[LDA] ZrHfZn4 (F-43m): V/N = 15.4 Å³/atom
[AM05] In4P2BiSb (P-4m2): V/N = 30.7 Å³/atom
[PBEsol] Nb2Au3 (Fmmm): V/N = 17.0 Å³/atom
[HSE06] Ta2Co (I4/mcm), -1% biaxial strain in the (001) plane: V/N = 15.0 Å³/atom; vs experimental value: unstrained Ta2Co (I4/mcm): volume 15.49 Å³/atom (diffraction)
[PBEsol] BaMg2As2 (I4/mmm): V/N = 25.1 Å³/atom
[HSE06] InGa3AlN5 (R3m): V/N = 12.0 Å³/atom
[SevenNet-0+D3(BJ) (machine-learned potential)] Mg2AgGaSe4 (I-42m): V/N = 25.3 Å³/atom
[r2SCAN+rVV10] CoGe2N2S2 (C2/m), at 2 GPa: V/N = 12.8 Å³/atom
[PBEsol] Zr2N (R-3m): V/N = 15.9 Å³/atom
[r2SCAN] VCo3Te4 (P-43m): V/N = 22.1 Å³/atom
[r2SCAN+D3(BJ)] PbCl4 (I-42m): V/N = 30.8 Å³/atom; vs experimental value: PbCl4 (C2/c): volume 30.40 Å³/atom (150 K, diffraction)
[r2SCAN] MgZnSiO4 (Cmc21): V/N = 8.8 Å³/atom